Calculated properties

Formula; Space group; Case; Method; Remark; Result; lab value
ordered SnS0.25Se0.75; Pmm2; keeping the Pb4SSe3 lattice; r2SCAN; -; calculated band gap E_g 0.00 eV; unstrained SnS0.25Se0.75 (alloy, Pnma): band gap 0.99 eV (77 K)
monoclinic GaAlO3; C2/m; +6.75% shear strain between [001] and [010]; LDA; -; electron band mass 0.34 m0; -
WRu4Ir; Amm2; uniaxially strained by -2.4% along [100]; PET-OMat-S (machine-learned potential); -; "E_strained − E_unstrained 12.63 meV atom⁻¹; axial stress under uniaxial loading (tensile positive) -11.76 GPa"; -
ordered Ge0.5Si0.5O2; P2_1/c; -; PBE0; -; calculated minimum direct energy gap 5.365 eV; -
Bi2InSbTe6; -; freestanding sheet; PBE+D3(BJ); doubtful; ionization potential 5.24 eV; -
TaFe; Cmmm; -; PET-OMat-S (machine-learned potential); -; formation enthalpy 0.05 eV/atom; -
NiAs-type MnSe; P63/mmc; +1% uniaxial strain along [1-100], other dimensions held; PBE; -; "maximum local spin moment 4.068 Bohr magnetons; E_strained − E_unstrained 0.488 meV atom⁻¹; axial stress under uniaxial loading (tensile positive) 0.947 GPa"; -
CdZnSe2; P3m1; at 2 GPa; PET-MAD-S 1.6 (machine-learned potential); without LO-TO splitting; highest Γ-point phonon frequency 220 cm-1; -
YSc2AlN4; P4/mmm; -; LDA; doubtful; "C44 152.3 GPa; Poisson's ratio (Voigt–Reuss–Hill average) 0.207; aggregate compressional wave velocity V_P 9.143 km/s; shear sound speed (polycrystalline) 5.554 km/s; Debye temperature (elastic) 815.4 K"; -
In4GaAlAs6; P3m1; ε_biax = +2.4% in the (0001) plane, all other strains zero; HSE06; -; calculated minimum direct energy gap 0.567 eV; -
PtSe2; -; freestanding sheet, under an in-plane biaxial strain of +2.4%; HSE06; doubtful: the k-points may have missed a band edge, or a crossing of bands; calculated band gap E_g 1.80 eV; -
ordered CdSe0.75S0.25; Pm-3m; under biaxial strain of +2% in the (001) plane; RPBE; -; average volume per atom 24.5 A^3/atom; -